Benchmark for skutterudite SrRu4Sb12

Lattice constant a. Calculations give 9.356 Å with r²SCAN. Measurements give 9.289 Å (powder, X-ray diffraction).

Band gap. Calculations give 0.00 eV with HSE and 0.00 eV with r²SCAN. In the lab it is 0 eV (filled skutterudite, a metal, no gap).